At the PBEsol level, the (10-10) surface of InZr3N2 (P63/mmc) shows a workfunction of 3.47 eV.
At the DD-r2SCANH with spin-orbit coupling level, CsAg2BiS3 (P21/c) shows an excess of the smallest direct bandgap over the fundamental bandgap at the DD-r2SCANH level of 0.09 eV.
According to r2SCAN, the (110) surface of Ti3TcZn2 (P4/mmm) has an E_ads(F) from r2SCAN of -2.38 eV.
At the HSE06 level, Mg2Ge3O8 (P4_332) shows a calculated energy gap of 5.36 eV.
At the r2SCAN level, a neutral missing Al atom (v_Al) in defect chalcopyrite CdAl2S4 (under aluminum-rich conditions) shows a defect formation enthalpy ΔHf of 5.86 eV.
At the r2SCAN level, an isolated Re impurity in beta-ZrSi (Cmcm) shows an enthalpy of solution of Re substituting for Si of 1.24 eV, an E_sol(Re_Si) at the solubility limit of 1.78 eV, a ΔV per Re-for-Si substitution of 8.3 Å3 and a solute–vacancy binding energy of Re substituting for Si of 0.27 eV.
At the r2SCAN+rVV10 level, Cu8Ge (Cmcm) shows a ΔEf of 0.00 eV per atom.
At the r2SCAN level, the (11-20) surface of LiTi2Ir3 (P-3m1) shows a workfunction of 4.62 eV.
At the r2SCAN+rVV10 level, La8P4S3 (R-3m) shows an average surface energy γ_avg of the Wulff particle of 0.83 J/m^2, a Wulff area ratio A_{hkl}/A_total for the dominant form of 98 %, a flatness of the equilibrium crystal habit of 1.016, a crystal elongation from the Wulff construction of 1, a sphericity Ψ of the equilibrium particle shape of 0.81 and a formation energy of a 5 nm nanoparticle of -1.765 eV per atom.
At the r2SCAN level, the (110) surface of CuHg2BS4 (Pmn2_1) shows a surface energy per unit area of 0.17 J/m^2.
At the r2SCAN+rVV10 level, Ho2RhCu (P2_1/m) (remark: 4f moments left out) shows a magnetization M of 0.00 μ_B/atom.
According to r2SCAN, the (111) surface of Ba3Ge5 (Cmcm) has a workfunction of 1.96 eV.
At the r2SCAN level, Sc7SbS5 (Cmcm) shows a bulk modulus B0 of 98 GPa.
At the r2SCAN level, GdPdPb (P-62m) shows a calculated density of 11.29 g/cm3, a ΔE vs. competing phases of -64 meV per atom, an energy of cohesion of 4.42 eV per atom and a DOS at the Fermi level of 0.43 per eV per atom.
At the r2SCAN level, CdC2O2N2H6I2 (P-1) shows a r2SCAN high-frequency relative permittivity of 3.16.
According to the study of adsorption in the RPA (on RPBE's orbitals and structures), the (001) surface of AgAu5Al (P4/mmm) has an energy of on-top CO relative to the most favourable alternative site in the random-phase approximation of -0.30 eV.
When AgGa0.5In0.5Se2 (alloy, I-42d) is measured, the band gap is 1.4 eV (optical transmission edge). At the r2SCAN+rVV10 level, Ag2InGaSe4 (I-4) shows a calculated energy gap of 0.58 eV.
According to r2SCAN, a neutral Cu vacancy in AgCuCdSiSe4 (Pc) (Cu-rich) has a defect formation enthalpy ΔHf of 0.18 eV.
At the band alignment in G0W0 (on r2SCAN's bands) level, the (001) surface of Hf3GeO8 (I-42m) (against: GaAs) shows a G0W0 conduction band offset relative to GaAs of 1.90 eV, a G0W0 valence band offset (hole barrier) from GaAs of 3.54 eV and a G0W0 barrier min(Φe, Φh) for injection from GaAs of 1.90 eV.
At the r2SCAN+rVV10 level, Cu16Mg8Ge7IrTe32 (C2) shows a magnetization M of 0.00 μ_B/atom.
At the r2SCAN level, K2CuTaSe4 (Fddd) shows a ΔEf of -1.11 eV per atom.
According to r2SCAN, luzonite-type In3GaAs4 (P-43m) has a magnetization M of 0.00 μ_B/atom.
According to r2SCAN, Fe3Co4Si (I-4m2) has an average surface energy γ_avg of the Wulff particle of 2.417 J/m^2, a flatness of the equilibrium crystal habit of 1.03, a crystal elongation from the Wulff construction of 1, a sphericity Ψ of the equilibrium particle shape of 0.96 and a formation energy of a 5 nm nanoparticle of 0.048 eV per atom.
According to r2SCAN, from the Fermi surface, TmFeAl (Amm2) has a directionally averaged Drude plasma energy of 2.29 eV.
According to DD-r2SCANH with spin-orbit coupling, Ag2ZnSnSeS3 (Cm) has a calculated energy gap of 1.30 eV.
According to r2SCAN, Pd5SnSi (P4/mmm) has a ΔEf of -0.61 eV per atom.
According to r2SCAN, NaLiCdO2 (P3m1) has a calculated density of 4.69 g/cm3, a ΔE vs. competing phases of 54 meV per atom and an energy of cohesion of 3.35 eV per atom.
At the RPBE level, the (112) surface of CuGeAsTe (I2_12_12_1) (remark: relaxed again to a volume 9% larger than its try's) shows a RPBE ΔE_ads(*C) of 3.29 eV.
At the r2SCAN level, the (11-3) surface of Nd2MnGaO6 (P2_1/c) shows a surface energy per unit area of 1.14 J/m^2.
Experiment gives Cu3TaS4 (P-43m) a band gap of 2.75 eV (powder, optical measurement). At the HSEsol level, sulvanite-type Cu3TaS4 shows a calculated minimum direct band gap of 3.46 eV, a bandgap calculated with spin–orbit coupling (SOC) of 2.88 eV, a calculated density of 5.04 g/cm3 and a ΔE vs. competing phases of -71 meV per atom.
According to HSE06 with spin-orbit coupling, Bi3AuO6 (P2/m) has a calculated energy gap of 2.38 eV.
When Tl2CdSnTe4 (I-42m) is measured, the volume is 32.02 Å³/atom (175 K, diffraction). According to r2SCAN+rVV10, Tl2CdSnTe4 (I-42m) has an average volume per atom of 32.7 A^3/atom.